crystal & space group & theory & result & measured \\
\hline
Cs3Sb2Br9 & P-3m1 & PBE0 & cell volume per atom 40.1 Å³/atom & volume = 37.80 Å³/atom (diffraction) \\
A-type Pr$_2$O$_3$ & - & vdW-DF-cx & formation enthalpy -3.41 eV/atom & formation enthalpy = -1810 kJ/mol (powder, 298 K, solution calorimetry) \\